Computed values

Within AM05, a neutral yttrium-site vacancy in AuCuMg3PdY3 [P3] (27-atom host supercell) (remark: doubtful: the average over energy may be far from the value at the Fermi level itself, and can even change the other way) is found to have a density of states N(E) averaged over approximately EF ± 0.4 eV of 0.746 states/eV per atom.
Cu2HgS4Sb [Fmm2] was studied in TM, where its density of states N(E) averaged over approximately EF ± 0.4 eV equals 0.321 states/eV per atom.
Within optB88-vdW, aluminum incorporated on the gallium sublattice in GaIr2Ti [P4/mmm] (1/8 substitution) is found to have a density of states N(E) averaged over approximately EF ± 0.4 eV of 0.566 states/eV per atom.
Pt2ScSn [P6_3/mmc] was studied in optB86b-vdW, where its density of states N(E) averaged over approximately EF ± 0.4 eV equals 0.431 states/eV per atom.
Within r²SCAN+SOC, AlAuY [Pnma] is found to have a density of states N(E) averaged over approximately EF ± 0.4 eV of 0.473 states/eV per atom.
Molybdenum incorporated on the vanadium sublattice in Ru2SiV [P4/mmm] (1/8 substitution) was studied in PBEsol (remark: doubtful), where its density of states N(E) averaged over approximately EF ± 0.4 eV equals 1.071 states/eV per atom and its spin polarisation near the Fermi level equals 25.67 %.
Within r²SCAN, a neutral cobalt-on-aluminum antisite defect (site 1 of 5) in Al9CoMo2 [P1] (36-atom host supercell) is found to have a density of states N(E) averaged over approximately EF ± 0.4 eV of 0.424 states/eV per atom, a spin polarisation near the Fermi level of -4.10 %, a net spin magnetization integrated over the cell of 8.24 Bohr magnetons and a maximum local spin moment of 1.639 Bohr magnetons.
Within PBEsol, neutral carbon at an interstitial site in Au3Ba2Si [Pmm2] (24-atom host supercell) is found to have a density of states N(E) averaged over approximately EF ± 0.4 eV of 0.485 states/eV per atom.
CNb2S MAX phase was studied in PBEsol, where its density of states N(E) averaged over approximately EF ± 0.4 eV equals 0.454 states/eV per atom.
Ge substituting for Ga in Ti4GaSn [P-6m2] (1 in 6) was studied in HISS, where its density of states N(E) averaged over approximately EF ± 0.4 eV equals 0.424 states/eV per atom.
Within PBEsol, InNZn [P4/nmm] is found to have a density of states N(E) averaged over approximately EF ± 0.4 eV of 0.340 states/eV per atom.
Fe4PdPt [F-43m] was studied in PBEsol, where its density of states N(E) averaged over approximately EF ± 0.4 eV equals 0.864 states/eV per atom, its spin polarisation near the Fermi level equals -7.28 % and its maximum local spin moment equals 2.289 Bohr magnetons.
Within HSE06, Mo2S3Se5Sn2 [Pm] is found to have a density of states N(E) averaged over approximately EF ± 0.4 eV of 0.218 states/eV per atom.
Nickel incorporated on the aluminum sublattice (site 1 of 3) in orthorhombic Al6Mn (1/24 substitution) was studied in HSE12s, where its density of states N(E) averaged over approximately EF ± 0.4 eV equals 0.250 states/eV per atom.
Lu substituting for Ba in BaCaNi2Si2 [P4mm] (1 in 4) was studied in r²SCAN, where its density of states N(E) averaged over approximately EF ± 0.4 eV equals 0.666 states/eV per atom.
Copper incorporated on the silver sublattice in AgPt3 [P-6m2] (1/9 substitution) was studied in r²SCAN+SOC, where its density of states N(E) averaged over approximately EF ± 0.4 eV equals 0.965 states/eV per atom.
Within r²SCAN+rVV10, Ge2NiPd2V [P2_1/m] is found to have a density of states N(E) averaged over approximately EF ± 0.4 eV of 0.589 states/eV per atom.
As measured, AlFe (Pm-3m) has an ordered moment of 0 μB (for Fe). Within PBEsol, B2 AlFe is found to have a density of states N(E) averaged over approximately EF ± 0.4 eV of 1.161 states/eV per atom, a spin polarisation near the Fermi level of -58.73 % and a maximum local spin moment of 0.725 Bohr magnetons.
Within EV93, Ca2CuP2Pd [Amm2] (remark: doubtful) is found to have a density of states N(E) averaged over approximately EF ± 0.4 eV of 0.250 states/eV per atom.
Within BEEF-vdW, tungsten incorporated on the chromium sublattice in As2CaCrNi [I-4m2] (1/5 substitution) is found to have a density of states N(E) averaged over approximately EF ± 0.4 eV of 0.541 states/eV per atom, a spin polarisation near the Fermi level of 34.24 %, a net spin magnetization integrated over the cell of 9.747 Bohr magnetons and a maximum local spin moment of 2.511 Bohr magnetons.
Ag2ScZn [P4mm] was studied in HSE06, where its density of states N(E) averaged over approximately EF ± 0.4 eV equals 0.439 states/eV per atom.
A neutral zirconium-site vacancy (13-fold site) in IrSb2Zr6 [P31m] (27-atom host supercell) was studied in r²SCAN, where its density of states N(E) averaged over approximately EF ± 0.4 eV equals 0.853 states/eV per atom.
Al6CoNiPt2 [Pm] was studied in PBEsol, where its density of states N(E) averaged over approximately EF ± 0.4 eV equals 0.349 states/eV per atom and its energy relative to the composition-weighted average of PtNiAl3 and PtCoAl3 in their P21/m forms equals -4.526 meV atom⁻¹.
Within PBEsol, AlGe2MgY [P3m1] is found to have a density of states N(E) averaged over approximately EF ± 0.4 eV of 0.177 states/eV per atom.